First-principles data

1. AlB₇P₈ (space group No. 187): GFN1-xTB (tight binding) mean atomic volume 17.2 Å3/atom
2. RhAl3 (space group R-3m): DFT-PBEsol mean atomic volume 15.1 Å3/atom
3. GaVC₂ (space group No. 160): DFT-PBE mean atomic volume 12.2 Å3/atom
4. Al₂CS (space group No. 156): DFT-PBEsol mean atomic volume 15.4 Å3/atom
5. Sn3ZnO4 (space group R3m), at 0.5 GPa: DFT (LDA) mean atomic volume 15.9 Å3/atom
6. MnFe₂ (space group No. 164): MEAM (force field) mean atomic volume 11.9 Å3/atom
7. MnV₂O₆ (space group No. 15): PBE+U mean atomic volume 15.0 Å3/atom; vs measured: MnV2O6 (C2/m): volume 11.39 Å³/atom (diffraction)
8. Sr₂ZnN₂ (space group No. 139): optB88-vdW mean atomic volume 19.1 Å3/atom; vs measured: volume 19.24 Å³/atom (diffraction)
9. rock-salt ScS (space group No. 225), (111) in-plane biaxial strain of +3%: DFT-PBE mean atomic volume 18.3 Å3/atom; vs measured: unstrained ScS (Fm-3m): volume 17.23 Å³/atom (diffraction)
10. Ge5Si3 (space group Cm), +3% biaxial strain in the (001) plane: DFT-r2SCAN mean atomic volume 22.6 Å3/atom
11. α-LiAlO₂ (space group No. 166), (0001) in-plane biaxial strain of -1.2%: rSCAN mean atomic volume 7.8 Å3/atom; vs measured: unstrained LiAlO2 (P41212): volume 10.52 Å³/atom (diffraction)
12. ordered Ba₃Si₀.₅Ge₀.₅O₅ (space group No. 121): MACE-MPA-0 (machine-learned potential) mean atomic volume 17.9 Å3/atom
13. Y₂InP₃ (space group No. 187): PET-OMAD-S (machine-learned potential) mean atomic volume 22.0 Å3/atom
14. PbTiO2S (space group Pmm2), at 9 GPa: DFT-PBE mean atomic volume 14.9 Å3/atom
15. Ba2MgCl4I2 (space group I4/mmm), at 1.5 GPa: PET-MAD-S 1.6 (machine-learned potential) mean atomic volume 35.1 Å3/atom
16. HfNb₂C₃ (space group No. 12): PET-OMAD-S (machine-learned potential) mean atomic volume 11.4 Å3/atom
17. InTe (space group No. 194), (0001) in-plane biaxial strain of -3.6%: PET-MAD-S 1.6+D3(BJ) (machine-learned potential) mean atomic volume 33.6 Å3/atom; vs measured: unstrained InTe (Fm-3m): volume 29.22 Å³/atom (diffraction)
18. Sr₃SnZr₂O₉ (space group No. 65), pressurized to 12 GPa: DFT-PBEsol mean atomic volume 12.9 Å3/atom
19. ordered Hf₀.₂₅Ti₀.₇₅O₂ (space group No. 115), (100) in-plane biaxial strain of +0.5%: GFN1-xTB (tight binding) mean atomic volume 10.8 Å3/atom
20. RuNbN2 (space group P4/mmm), at 12 GPa: SCAN mean atomic volume 10.1 Å3/atom
21. Ge₅Si₉ (space group No. 160), (10-10) in-plane biaxial strain of +3%: MACE-MPA-0 (machine-learned potential) mean atomic volume 22.3 Å3/atom
22. Y₂AlN₃ (space group No. 164): PET-OMat-S (machine-learned potential) mean atomic volume 12.6 Å3/atom
23. AgCu₂Sn (space group No. 156): MACE-MPA-0 (machine-learned potential) mean atomic volume 17.5 Å3/atom
24. Fe₂Co₅Ni (space group No. 123), under uniaxial strain of +2% in the [001] direction: MS2 mean atomic volume 11.1 Å3/atom